Simulation summary

Q: What does PET-MAD-S 1.6 (machine-learned potential) give for ReO3-type WO3 (+3% [111] uniaxial strain)?
A: The E(ε) − E(0) is 6.657 meV per atom and the uniaxial stress (tension positive) is 5.407 GPa.

Q: What does PET-OMAD-S (machine-learned potential) give for intermetallic Li2PbIn [P4/mmm] (remark: without LO-TO splitting)?
A: The ω_max(Γ) is 295 cm-1.

Q: What does PBE0@PBE give for AuTeI [P2_1/c] (+3% isotropic strain within the (010) plane)?
A: The calculated direct band gap is 2.108 eV.
When unstrained AuTeI (P21/c) is measured, the optical gap is 0.9 eV (approximate value, spectral reflectance).

Q: What does RPBE+U give for Sr2ZrTiO6 [P4/mbm] (remark: doubtful: it includes the strain energy of another functional's geometry)?
A: The ΔE relative to the I4/m configuration is 4.710 meV per atom.

Task: estimate the DFT (r2SCAN) result for A-type Y2O3 [P-3m1].
Answer: calculated band gap Eg 4.73 eV
Experiment gives Y2O3 (Ia-3) a band gap of 5.6 eV (approximate value).

Task: estimate the DFT (PBE) result for intermetallic Fe2Pt2PdNi [Cm] (remark: doubtful: it includes the strain energy of another functional's geometry).
Answer: formation energy -0.12 eV/atom

Q: What does HSE06@PBE give for YNbO4 [P2/c] (+2% biaxial strain in the (010) plane, other dimensions held)?
A: The calculated direct band gap is 5.734 eV.
In the lab, unstrained YNbO4 (C2/c) shows a band gap of 4.4 eV (transmittance).

Task: estimate the PBE+D3(BJ) result for SiO2 [P6222] (+1% biaxial strain in the (0001) plane, other dimensions held).
Answer: calculated direct band gap 5.765 eV
In the lab, unstrained SiO2 (P42/mnm) shows an optical gap of 8.75 eV (single crystal, 290 K, optical absorption threshold).

Q: What does MACE-MPA-0 (machine-learned potential) give for In6Sb5N [P31m]?
A: The formation energy is -0.04 eV/atom.

Q: What does DFT (r2SCAN) give for Al [Fm-3m]?
A: The atomic volume is 15.9 Å^3/atom.
In experiments on it, the volume is 16.41 Å³/atom (diffraction).

Task: estimate the DFT (PBEsol) result for L12 Pt3Zn [Pm-3m].
Answer: crystallographic density Dx 18.58 g/cm³, mean NN distance 2.740 Å, lattice parameter a 3.874 Å and Zn-site bond length averaged over the 12 nearest neighbours 2.740 Å
When it is measured, a = 3.893 Å (AuCu3 I type (L1_2)).

Task: estimate the DFT (PBE) result for Ti3NiSi4 [Pmc21] (-1% biaxial strain in the (001) plane).
Answer: atomic volume 14.3 Å^3/atom

Task: estimate the LAK result for Ti4VCN4 [Immm] (-1.5% biaxial strain in the (001) plane).
Answer: DOS within ~0.2 eV of EF 0.427 states/eV per atom

Task: estimate the RPBE result for lithium gallium sulfide (LiGaS2) [R3m].
Answer: electron band mass 0.22 mₑ

Task: estimate the DFT (PBEsol) result for Li2WO4 [Fd-3m] (+2.4% biaxial strain in the (001) plane, other dimensions held).
Answer: mean NN distance 1.894 Å, minimum first-shell coordination distance d_min of O 1.799 Å and maximum first-shell O–neighbour separation r_max 1.799 Å

Q: What does PET-OMAD-S (machine-learned potential) give for ordered Ta0.25Nb0.75N [P-6m2]?
A: The polycrystalline shear modulus in the Voigt-Reuss-Hill approximation is 192.8 GPa, the modulus of elasticity (Hill average) is 476.7 GPa, the elastic stiffness c11 is 527.6 GPa, the elastic stiffness c12 is 176.4 GPa, the elastic stiffness c13 is 156.1 GPa and the elastic stiffness c33 is 696.5 GPa.

Task: estimate the optB88-vdW result for WMoSe6 [Pmma] (at 0.5 GPa).
Answer: atomic volume 33.3 Å^3/atom

Q: What does PET-OMAD-S+D3(BJ) (machine-learned potential) give for Cd6S2Se3Te [P3m1]?
A: The frequency of the lowest Γ-point optical mode (negative values denote imaginary frequencies) is 19.21 cm-1.

Task: estimate the DFT (r2SCAN) result for w-AlN (+1% isotropic strain within the (0001) plane).
Answer: lattice parameter a 3.138 Å, cell length c 4.951 Å, crystallographic density Dx 3.225 g/cm³, mean NN distance 1.900 Å, minimum first-shell coordination distance d_min of N 1.900 Å and maximum first-shell N–neighbour separation r_max 1.903 Å
In experiments on AlN (hexagonal, P63mc), a = 3.111, c = 4.974 Å (ceramic, after sintering at 4.95 GPa and 1700 C, X-ray diffraction). In experiments on unstrained AlN (P63mc), the density is 3.257 g/cm³.

Task: estimate the PBE+U result for Sr4MgV3O12 [P1].
Answer: formation energy -2.95 eV/atom

Q: What does AM05 give for lanthanum iron sulfide (LaFeS3) [Pm-3m] (remark: doubtful: it includes the strain energy of another functional's geometry)?
A: The formation energy is -1.06 eV/atom.

Q: What does DFT (PBE) give for zirconium nitride (ZrN) [P6_3/mmc] (-1.5% isotropic strain within the (0001) plane)?
A: The strain perpendicular to the (0001) plane is 0.748 %.

Q: What does HSE06@PBE give for a free-standing 2D crystal of bismuth selenide (Bi2Se3)?
A: The ionization potential (IP) is 6.24 eV.

Task: estimate the HSE03 result for alpha-FeSO4 [Cmcm].
Answer: largest atomic spin magnetic moment 3.722 Bohr magnetons
As measured, FeSO4 (Cmcm) has an ordered moment of 4.1 μB (CrVO4 type, for Fe).

Q: What does DFT (r2SCAN) give for Re3Mn3In2C2 [P4mm] (remark: not the ground state)?
A: The DOS within ~0.2 eV of EF is 0.706 states/eV per atom, the near-EF spin polarization is -32.42 % and the largest atomic spin magnetic moment is 2.923 Bohr magnetons.

Task: estimate the PET-MAD-S 1.6 (machine-learned potential) result for cesium tin fluoride (Cs2SnF6) [Fm-3m].
Answer: bulk modulus B 18 GPa

Q: What does DFT (LDA) give for Cd3Br4Cl2 [P-1] (-3.6% biaxial strain in the (100) plane, other dimensions held)?
A: The E(ε) − E(0) is 17.98 meV per atom and the direction-averaged in-plane stress σip (positive for tension) is -3.291 GPa.

Task: estimate the DFT (PBEsol) result for hexagonal La2O3 [P-3m1] (-2% isotropic strain within the (0001) plane).
Answer: E(ε) − E(0) 10.16 meV per atom and direction-averaged in-plane stress σip (positive for tension) -5.117 GPa

Q: What does AM05 give for Mo5B2Si (T2) (P = 5 GPa)?
A: The DOS within ~0.4 eV of EF is 0.601 states/eV per atom.

Q: What does PBE+D3(BJ) give for MgHfO3 [P4mm] (on the lattice of MgTiO3)?
A: The mean NN distance is 1.975 Å and the Hf-site bond length averaged over the 5 nearest neighbours is 1.972 Å.

Q: What does DFT (r2SCAN) give for ordered Sr0.5Ca0.5TiO3 [I-42m] (-2.4% isotropic strain within the (001) plane)?
A: The strain perpendicular to the (001) plane is 1.773 %.

Task: estimate the GW (G0W0@PBE) result for Ga4Al2P3Sb3 [P-4m2].
Answer: calculated band gap Eg 0.85 eV